Simulation summary

At the DFT-LDA level, neutral interstitial Se in AsSbSe₃ (Pnma, No. 62) (40-atom simulation cell, with respect to the elemental phases) (remark: doubtful: it includes the strain energy of another functional's geometry) shows a defect formation enthalpy ΔHf of 0.0 eV. At the r2SCAN+rVV10 level, a two-dimensional structure of ZrSnS₄ (P2/m, No. 10) (thickness of 3 layers) shows a cleavage energy of 0.3 J m⁻². At the DFT (PBE) level, TaMo₂SnSe₃S₅ (P3m1, No. 156) (remark: doubtful: it includes the strain energy of another functional's geometry) shows a ΔHf of -0.6 eV atom⁻¹. According to rSCAN, C replacing N in ZrN (P6₃/mmc, No. 194) (doped with 25% carbon) has a N(E) within ~0.4 eV of EF of 0.260 states/eV per atom. At the DFT (PBE) level, Al₈SbAs₅Bi₂ (I4̄2m, No. 121) shows a mixing energy relative to Al₄Sb₃Bi and Al₄As₃Bi in the P4̄m2 structure of 10.17 meV atom⁻¹. At the PBEsol+SOC level, TiTaSiGe (Pmm2) shows a N(E) within ~0.4 eV of EF of 0.524 states/eV per atom. According to MACE-MPA-0 (machine-learned potential), the NbMo (100) surface (P2/m, No. 10) (6.5 Å thick) has an E_surf of 2.9 J m⁻². At the MACE-MPA-0 (machine-learned potential) level, the Lu₂Al₂GeSi (100) surface (Imm2, No. 44) (7.9 Å thick) shows an E_surf of 0.9 J m⁻². When Si (Fd-3m) is measured, the volume is 20.02 Å³/atom (diffraction). At the DFT (PBE) level, diamond cubic Si (Fd3̄m, No. 227) shows a volume per atom of 20 Å³ per atom. At the DFT (PBEsol) level, GaAlO₃ (R3̄c, No. 167) shows a calculated density of 5.208 g/cm3, a mean NN distance of 1.843 Å, a lattice parameter along the a axis of 4.951 Å, a unit-cell edge length c of 13.04 Å and a mean Ga–neighbor distance (3 nearest neighbors) of 1.826 Å. At the DFT-LDA level, a neutral Ga vacancy (site 2 of 2) in GaAlP₂ (P1, No. 1) (32-atom simulation cell, with respect to the elemental phases) (remark: doubtful: it includes the strain energy of another functional's geometry) shows a defect formation enthalpy ΔHf of 4.7 eV. According to PET-OMAD-S (machine-learned potential), Ca₄In₄SbAs₃ (R3m, No. 160) has an elastic stiffness c44 of 39.48 GPa, a largest normal-mode wavenumber at the simulation cell's Brillouin-zone center of 210.5 cm^-1, a mixing energy relative to CaInSb and CaInAs in the R3m structure of 8.506 meV atom⁻¹, a ν (Hill average) of 0.218, a longitudinal wave velocity of the polycrystalline aggregate of 4.154 km/s and a polycrystalline transverse sound velocity of 2.493 km/s.